Computed values

rhombohedral Zn₅S₂Se₂Te(112̄0) surface in R3m, 8.1 Å thick film by PBE → surface energy 0.23 J m⁻²
orthorhombic titanium monosilicide(100) surface in Cmmm, 7.3 Å thick film by PET-OMat-S (machine-learned potential) → surface energy 1.48 J m⁻²
hexagonal indium monotelluride in P6₃/mmc, nanosheet, 1L by HSE06@PBE → calculated energy gap 2.22 eV; vs measured: InTe (P63/mmc): band gap = 1.8 eV (film, 2 layers, scanning tunnelling spectroscopy)
monoclinic PdAg₂(100) surface in C2/m, 4.6 Å thick film by PBEsol → mean nearest-neighbour distance 2.738 Å, distance between the top and bottom atomic planes of the slab 2.469 Å, minimum nearest-neighbour distance 2.664 Å